We ran LC-ωPBE on lead metasilicate (PbSiO3) [Pm-3m, no. 221] (-4.5% biaxial strain in the (001) plane) and found that its calculated minimum direct energy gap is 8.027 eV.

When AgCsO4Os [I-4, no. 82] is calculated with GGA-PBEsol, the Debye characteristic temperature from elastic data is 116.6 K.

We ran HSE on BaMn2Bi2 [I4/mmm] (at 1 GPa) and found that its volume is 30 A^3/atom.

We ran r²SCAN on TeO3 [R-3c] and found that its volume is 11 A^3/atom. In the lab, it shows a volume of 11.27 Å³/atom (diffraction).

When Ca2Cl2HgO2 [C2/m, no. 12] is calculated with LDA, the lowest q = 0 optical phonon frequency ν_opt (minus sign if imaginary) is 94.54 cm⁻¹.

We ran r²SCAN on CdInIr4Si2Sr4 [I4mm, no. 107] and found that its formation energy from the elements is -0.6 eV per atom.

We ran GGA-PBEsol on GeNiSc [Pnma, no. 62] (on the lattice of TiNiGe) and found that its calculated bandgap is 0.0 eV.

When MoO12Tl6 [R-3, no. 148] is calculated with GGA-PBEsol, the Debye characteristic temperature from elastic data is 274.5 K.

When TaMo2 [Cmmm] is calculated with r²SCAN, the volume is 16 A^3/atom.

When CaGe3S4 [Pm, no. 6] (+2.4% biaxial strain in the (010) plane) is calculated with r²SCAN+rVV10 (remark: doubtful: this method may have relaxed the cell to another structure than the given one), the calculated bandgap is 0.9 eV.

We ran rVV10 on Br2HY [P6_3/mmc, no. 194] (-1.2% biaxial strain in the (0001) plane) and found that its calculated bandgap is 3.4 eV.

When Pt3RuSr8 [Pm-3m, no. 221] is calculated with r²SCAN, the volume is 33 A^3/atom.

We ran GGA-PBEsol on Mo6NbTa [P4/mmm, no. 123] (+2% biaxial strain in the (100) plane, other dimensions held) and found that its lowest q = 0 optical phonon frequency ν_opt (minus sign if imaginary) is 121.1 cm⁻¹.

We ran PBEsol+D3 on MgHgZnCdTe4 [Cm] (-1% biaxial strain in the (010) plane) and found that its volume is 32 A^3/atom.

We ran r²SCAN+rVV10 on Ag2Bi2O2SSe [P4mm, no. 99] (remark: without LO-TO splitting) and found that its highest Γ-point phonon frequency is 433 cm⁻¹.

When At2Cl [C2, no. 5] is calculated with LDA, the bulk modulus B0 is 15 GPa.

When AgAuBi2O4 [C2/m, no. 12] is calculated with r²SCAN+D4, the effective mass of electrons is 0.35 m₀.

We ran r²SCAN on Cd3MgS4 [P-43m, no. 215] (-1.6% biaxial strain in the (001) plane) and found that its calculated bandgap is 2.1 eV.

We ran r²SCAN+SOC on Ca4N4SeS [C2] and found that its electronic density of states near the Fermi level (within about 0.4 eV) is 0.523 states/eV per atom.

When Al2RuW [I4/mmm, no. 139] is calculated with LDA, the electronic density of states near the Fermi level (within about 0.2 eV) is 0.708 states/eV per atom and the mean magnitude of the group velocity on the Fermi surface is 5.297 10⁵ m/s.

When F6MoV [R-3, no. 148] (+2.25% uniaxial strain along [11-20], other dimensions held) is calculated with r²SCAN (remark: without LO-TO splitting), the highest Γ-point phonon frequency is 527 cm⁻¹.

When Al5As3Sb2 [Imm2, no. 44] is calculated with r²SCAN, the first-shell Al bond distance (max.) is 2.662 angstrom.

We ran r²SCAN on Cu2NiSc3 [Cmmm, no. 65] (at 2 GPa) and found that its volume is 16 A^3/atom.

We ran r²SCAN on CsLi2RbSe2 [P4mm, no. 99] and found that its calculated minimum direct energy gap is 2.990 eV.

We ran r²SCAN on chalcopyrite silver aluminium sulfide (+1% uniaxial strain along [001]) and found that its total energy per atom referenced to zero strain is 0.227 meV per atom and its uniaxial normal stress (compression negative) is 0.345 GPa.

We ran GGA-PBEsol on AgAlGaNi [P4mm, no. 99] and found that its bulk modulus B0 is 125 GPa.

When manganese(II) telluride (MnTe) [Cmc2_1, no. 36] (-2.4% biaxial strain in the (100) plane) is calculated with GGA-PBEsol, the first-shell Te bond distance (max.) is 2.652 angstrom and the ε⊥ (normal to the (100) plane) is 2.889 %.

When LaYS2 [P4/mmm] is calculated with rev-vdW-DF2, the calculated bandgap is 0.0 eV.

We ran r²SCAN on Lu3SeS2 [P-3m1] and found that its ρ_calc is 9.158 g/cm³, its mean nearest-neighbour (NN) spacing is 2.689 angstrom, its unit-cell parameter a is 3.851 angstrom, its unit-cell parameter c is 9.429 angstrom and its average nearest-neighbor distance at the 6-coordinate Lu site is 2.725 angstrom.

We ran GGA-PBEsol on Al4NiPt2Ru [Cmmm, no. 65] and found that its electronic density of states near the Fermi level (within about 0.2 eV) is 0.344 states/eV per atom, its Hill-averaged shear modulus GH is 74.37 GPa, its aggregate Young's modulus Y (VRH) is 198.5 GPa, its Poisson's ratio (Hill) is 0.335, its speed of sound (longitudinal, polycrystalline) is 5.405 km/s and its polycrystalline transverse sound velocity is 2.694 km/s.

When AgMg5 [P-62m, no. 189] is calculated with MS2 (remark: doubtful: it includes the strain energy of another functional's geometry), the formation energy from the elements is -0.1 eV per atom.

When Pb4Se5Sr [Immm, no. 71] is calculated with HSE (remark: doubtful), the effective mass of electrons is 0.34 m₀.